formula & symmetry & case & functional & remark & result & measured \\
\hline
BaSr8Ca4 & I4/m, no. 87 & - & DFT (PBEsol) & - & heat of formation 0.02 eV/atom & - \\
TaRu3 & P6_3/mmc, no. 194 & neutral Ta_Ru, supercell size: 24 atoms, chemical potential limit: Ru-rich & optB88-vdW & doubtful: it includes the strain energy of another functional's geometry & formation energy 0.68 eV & - \\
Mg3LaRh8 & Cm & neutral Rh vacancy (site 2 of 4), 36-atom cell & DFT (r2SCAN) & doubtful: the result may have an error that comes from the set-up or the analysis & mean outward relaxation of the nearest neighbours around the defect -0.080 Å & - \\
Y6NiI10 & P-1, no. 2 & - & DFT (r2SCAN) & - & a-axis length 7.664 Å; unit cell dimension b 9.612 Å; unit-cell edge length c 9.631 Å & a = 7.57 Å (single crystal, 293 K, single-crystal X-ray diffraction, on the paper's own axes) \\
Ga2Al & P4/mmm, no. 123 & neutral Al_i, supercell size: 54 atoms & hybrid DFT (HSE06) & - & mean density of states in a window of roughly ±0.4 eV centred on EF 0.332 states/eV per atom & - \\
Cs3H2F & I4/mmm, no. 139 & - & DFT (r2SCAN) & - & a-axis length 4.397 Å; unit-cell edge length c 18.67 Å & - \\
AgNCO & P2_1/m, no. 11 & Ge_O, 1 out of 8 & RS-DDH & doubtful: the result may have an error that comes from the set-up or the analysis & max. atomic spin moment ms 0.228 μB & - \\
NdTiGe & P4/nmm & - & DFT (PBEsol) & - & V/N 21.4 Å3/atom & volume 22.06 Å³/atom (diffraction) \\
Zr2S & P-3m1 & - & r2SCAN+D3(BJ) & - & mean density of states in a window of roughly ±0.4 eV centred on EF 0.430 states/eV per atom & - \\
GaAl4Sb5 & I-4m2, no. 119 & - & TASK & - & calculated direct band gap 1.713 eV & Al0.8Ga0.2Sb (alloy, F-43m): band gap 1.49 eV (300 K, cast ingot, p-type 8.6e17 to 2.8e18 cm-3, optical) \\
CaZn2P2 & P-3m1, no. 164 & (10-11) face, thickness t = 12.3 Å & DFT (LDA) & - & electron affinity χ 4.09 eV & - \\
wurtzite magnesium telluride & P6_3mc, no. 186 & Br_Te, 1 out of 18 & SCAN & doubtful & total magnetic moment per cell 0.258 μB; max. atomic spin moment ms 0.007 μB & - \\
CdHgTe2 & P3m1, no. 156 & (11-20) face, thickness t = 4.6 Å & DFT (r2SCAN) & - & calculated energy gap 2.19 eV & - \\
Be12Au & I4/mmm, no. 139 & - & r2SCAN-L & - & mean density of states in a window of roughly ±0.4 eV centred on EF 0.238 states/eV per atom & - \\
Au3Ag8 & C2/m & - & HISS & - & mean density of states in a window of roughly ±0.4 eV centred on EF 0.215 states/eV per atom & - \\
NaHfZr2O6 & Cm, no. 8 & - & DFT (PBEsol) & doubtful: the cell and its end members may not have kept one structure & mixing enthalpy with respect to Cm NaZr3O6 and Cm NaHf3O6 -8.702 meV per atom & - \\